crystal, space group, case, method, atomic volume [Å^3/atom], experiment
Nb, Fd-3m, -, TPSS, 18.6, Nb (Im-3m): volume = 18.07 Å³/atom (diffraction)
WCu7 intermetallic, Fm-3m, -, PBEsol, 12.1, -
SnPb2TeO4Br2, Amm2, -, PET-OMat-S (machine-learned potential), 21.1, -
ordered Sn0.4Si0.2Ge0.4, R3m, +2.4% isotropic strain within the (0001) plane, SevenNet-0 (machine-learned potential), 28.4, -